With DFT (r2SCAN), we obtain for trigonal YZrSnC (P-3m1) a c-axis resistivity due to electron-phonon scattering at 300 K of 458.6 μΩ-cm.
Calculations on tetragonal Lu2VAsO8 (I-4m2) with mBEEF yield an effective mass of electrons of 2.36 m₀.
Calculations on hexagonal LiSrP (P-6m2) ((11-20) plane strained biaxially by -2.4%) with DFT (r2SCAN) yield a calculated energy gap of 1.11 eV.
With HISS, we obtain for NaCeOsH6 (F-43m) (at 8 GPa) a magnetic moment per atom of 0.11 Bohr magnetons per atom.
With DFT (LDA), we obtain for MgYSn2 (P4/mmm) (+2.25% shear strain between [001] and [110]) a N(E) within ~0.2 eV of EF of 0.460 states/eV per atom, an avg. Fermi velocity vF of 6.869 10⁵ m/s, a ΔE vs. the undeformed cell of 1.243 meV per atom and a τ of 0.749 GPa.
With DFT (r2SCAN), we obtain for rhombohedral BiInO3 (R-3) a formation energy per atom of -1.49 eV per atom.
Calculations on rhombohedral RaSrO2 (R-3m) with r²SCAN+D3(BJ) yield a volume of 19.9 A^3/atom.
With hybrid DFT (HSE06), we obtain for rhombohedral ordered SnS1.75Te0.25 (R3m) a calculated energy gap of 1.14 eV.
Calculations on trigonal W4Nb2C3Si3 (P3m1) with PET-MAD-S 1.6 (machine-learned potential) yield a VRH shear modulus G of 118.2 GPa, an E_VRH of 303.6 GPa, a single-crystal elastic constant C11 of 342.3 GPa, a single-crystal elastic constant C12 of 154.3 GPa, a single-crystal elastic constant C13 of 184.9 GPa and a single-crystal elastic constant C33 of 390.6 GPa.
Calculations on trigonal Co2Fe7 (P-31m) with PET-OMat-S (machine-learned potential) yield a frequency of the lowest Γ-point optical mode (negative values denote imaginary frequencies) of 126.6 cm^-1.
With revTPSS, we obtain for monoclinic GaSb3Se3Te3 (Pm) a calculated energy gap of 0.00 eV.
With hybrid DFT (HSE06), we obtain for monoclinic Hf2HgI2Br2 (C2/m) (remark: doubtful: it relaxed to a cell whose proportions differ from the given one's by over 8%) a volume of 35.8 A^3/atom.
With DFT (r2SCAN), we obtain for tetragonal In2SnS (I-42d) (uniaxially strained by +2.25% along [110], zero transverse strain) a ΔE vs. the undeformed cell of 3.505 meV per atom and an axial stress under uniaxial loading (tensile positive) of 1.573 GPa.
Calculations on trigonal ordered Mg0.375Zn0.625O (P3m1) with PET-MAD-S 1.6 (machine-learned potential) yield a volume of 11.8 A^3/atom.
Calculations on Nb3AsN (Pm-3m) with DFT (LDA) yield a formation energy per atom of -0.69 eV per atom.
With HSE03, we obtain for orthorhombic ordered BaYAs0.5P0.5 (Imma) (with the lattice vectors of Ba2Sc2AsP) a calculated energy gap of 0.00 eV.
With EAM (force field), we obtain for monoclinic PtAl7 (P2/m) a bulk modulus B of 87 GPa.
Calculations on tetragonal Ti2SiSb3 (P-4m2) with HISS+SOC yield a calculated energy gap of 0.00 eV.
Calculations on trigonal Sn3Ge8Pb (P3m1) ((11-20) plane strained biaxially by -1.5%) with DFT (r2SCAN) yield a ΔE vs. the undeformed cell of 5.098 meV per atom and a mean in-plane stress (negative in compression) of -2.040 GPa.
With BEEF-vdW, we obtain for Cu4ZrTe4 (I-42m) an effective mass of electrons of 0.68 m₀.
With HISS, we obtain for tetragonal Ti2Rh (I4/mmm) ((001) plane strained biaxially by -1.2%) an avg. Fermi velocity vF of 5.571 10⁵ m/s, a ΔE vs. the undeformed cell of 4.450 meV per atom and a mean in-plane stress (negative in compression) of -4.152 GPa.
With PET-OMAD-S (machine-learned potential), we obtain for monoclinic SnPbSi2O8 (C2/m) a bulk modulus B of 217 GPa.
With DFT (r2SCAN), we obtain for CsYS2O8 (P-3m1) (on the lattice of CsScS2O8) a static εr of 5.6.
Calculations on rhombohedral Li4SrP2 (R-3m) with hybrid DFT (HSE06) yield a calculated lowest direct bandgap of 2.550 eV.
Calculations on tetragonal SrC2 (I4/mmm) with DFT (r2SCAN) yield a volume of 19.1 A^3/atom. Experimentally, SrC2 (I4/mmm) has a volume of 19.09 Å³/atom (diffraction).
Calculations on hexagonal HfZrCSb (P-6m2) with hybrid DFT (HSE06) yield a N(E) within ~0.2 eV of EF of 0.400 states/eV per atom.
With PBEsol+U, we obtain for chalcopyrite ZnSnAs2 (I-42d) (-1.6% uniaxial strain along [001]) a ΔE vs. the undeformed cell of 1.181 meV per atom and an axial stress under uniaxial loading (tensile positive) of -0.935 GPa.
Calculations on rhombohedral Sc2Cu3In2 (R-3m) with DFT (PBEsol) yield a formation energy per atom of -0.19 eV per atom.
With PET-OMAD-S (machine-learned potential), we obtain for Cs2AlCl5 (I4mm) a VRH shear modulus G of 5.22 GPa, an E_VRH of 13.54 GPa, a single-crystal elastic constant C11 of 16.09 GPa, a single-crystal elastic constant C12 of 6.99 GPa, a single-crystal elastic constant C13 of 9.19 GPa and a single-crystal elastic constant C33 of 17.58 GPa.
With hybrid DFT (HSE06), we obtain for Mg2ZnBi2 (P3m1) (remark: doubtful: it includes the strain energy of another functional's geometry) a formation energy per atom of -0.19 eV per atom.
Calculations on tetragonal ordered Mg0.2Cd0.8S (I-4) with GW (G0W0 from PBEsol) yield a calculated energy gap of 2.35 eV.
With DFT (LDA), we obtain for hawleyite (CdS) (uniaxial strain ε = +1.6% along [111]) a ΔE vs. the undeformed cell of 1.288 meV per atom and an axial stress under uniaxial loading (tensile positive) of 1.185 GPa.